1. zincblende gallium phosphide: LDA mean atomic volume 20 Å³/atom [experiment: volume 20.24 Å³/atom (diffraction)]
2. TaPtSe4 (space group P2/m), at p = 1 GPa: r2SCAN+rVV10 mean atomic volume 22 Å³/atom
3. K6Si2O7 (space group P21/c), at p = 16 GPa: MACE-MPA-0 (machine-learned potential) mean atomic volume 14 Å³/atom [experiment: K6Si2O7 (P21/c) at ambient pressure: volume 17.05 Å³/atom (diffraction)]
4. In2Ga2AlAs5 (space group R3m), +2% biaxial strain in the (0001) plane: PET-MAD-S 1.6 (machine-learned potential) mean atomic volume 26 Å³/atom
5. vanadium nitride (space group P63/mmc), ε_biax = -1% in the (0001) plane: PET-OMat-S (machine-learned potential) mean atomic volume 8 Å³/atom [experiment: unstrained VN (Fm-3m): volume 8.79 Å³/atom (diffraction)]
6. Mn3Ga (space group Pm-3n): r2SCAN (remark: doubtful) mean atomic volume 15 Å³/atom
7. Ta2W2S5Se3 (space group Cm): PBE+D3(BJ) mean atomic volume 19 Å³/atom
8. MgZnO2 (space group P3m1): PET-OMAD-S (machine-learned potential) mean atomic volume 12 Å³/atom
9. monoclinic zirconia (space group P21/c), uniaxial strain ε = +2% along [001]: PBEsol mean atomic volume 12 Å³/atom [experiment: unstrained ZrO2 (P21/c): volume 11.74 Å³/atom (diffraction)]
10. BST50 (space group Fm-3m), uniaxial strain ε = -0.8% along [001]: rigid-ion Morse (force field) mean atomic volume 12 Å³/atom
11. O3-sodium chromite, uniaxial strain ε = -3% along [1-100]: LDA (remark: not the ground state) mean atomic volume 10 Å³/atom
12. β-bismuth monoiodide, ε_biax = +1.5% in the (001) plane: PET-MAD-S 1.6+D3(BJ) (machine-learned potential) mean atomic volume 41 Å³/atom [experiment: unstrained BiI (C2/m): volume 39.78 Å³/atom (diffraction)]
13. IrAl2 (space group P4/mmm): MACE-MPA-0 (machine-learned potential) mean atomic volume 17 Å³/atom
14. Zn5Sn (space group R32): PBE mean atomic volume 19 Å³/atom
15. Pt2Se3Te (space group P-3m1): PBE+D3(BJ) mean atomic volume 21 Å³/atom
16. wurtzite indium phosphide (space group P63mc): r2SCAN+D4 mean atomic volume 26 Å³/atom [experiment: InP (F-43m): volume 25.27 Å³/atom (diffraction)]
17. gamma-HMnO2 (space group P21/c), at 8 GPa: PBEsol mean atomic volume 8 Å³/atom [experiment: HMnO2 (P21/c) at ambient pressure: volume 8.45 Å³/atom (diffraction)]
18. Zr2SeS (space group Imm2): r2SCAN mean atomic volume 19 Å³/atom
19. Sc3In2N5 (space group I4/mmm): r2SCAN+D3(BJ) mean atomic volume 12 Å³/atom
20. Ti2GaB (space group P63/mmc): PET-OMAD-S (machine-learned potential) mean atomic volume 14 Å³/atom
21. LaNbCoAu (space group Amm2): PBEsol mean atomic volume 20 Å³/atom
22. HfV2C2Si (space group P3m1): PET-OMat-S (machine-learned potential) mean atomic volume 12 Å³/atom
23. CaOsO2Se (space group P4/mmm): MACE-MPA-0 (machine-learned potential) mean atomic volume 16 Å³/atom
24. MgCdCu2O4 (space group Pm): r2SCAN mean atomic volume 12 Å³/atom
25. Fe2Co3Ni3 (space group P4mm), ε_biax = +1.5% in the (110) plane: EAM (force field) mean atomic volume 11 Å³/atom
26. Ti2CN (space group R-3m): PBEsol mean atomic volume 10 Å³/atom
27. MgSnO2 (space group Imma), Imm2 configuration: r2SCAN mean atomic volume 17 Å³/atom
28. CdZnTe2 (space group P3m1), ε_biax = +1.5% in the (0001) plane: LDA mean atomic volume 31 Å³/atom
29. W2MoN3 (space group P-6m2): MACE-MPA-0 (machine-learned potential) mean atomic volume 10 Å³/atom
30. HfTi2SiO8 (space group Pmmm), at p = 5 GPa: SevenNet-0 (machine-learned potential) mean atomic volume 10 Å³/atom
31. In2GaAlSb4 (space group R3m): r2SCAN mean atomic volume 32 Å³/atom
32. Sn6C5Ge (space group P3m1), at p = 4.5 GPa: PET-OMat-S (machine-learned potential) mean atomic volume 17 Å³/atom